[DFT (PBE)] Ti3TaSi4 in Pmmm, No. 47: volume = 15.1 Å³/atom
[DFT (PBEsol)] Na2SrV4O12 in P4/nbm, No. 125: volume = 14.6 Å³/atom [measured: volume = 14.77 Å³/atom (diffraction)]
[MACE-MPA-0 (machine-learned potential)] Be5ZnO6 in P31m, No. 157: volume = 7.8 Å³/atom
[DFT (PBE)] RbKBrI in P4/mmm, No. 123: volume = 45.1 Å³/atom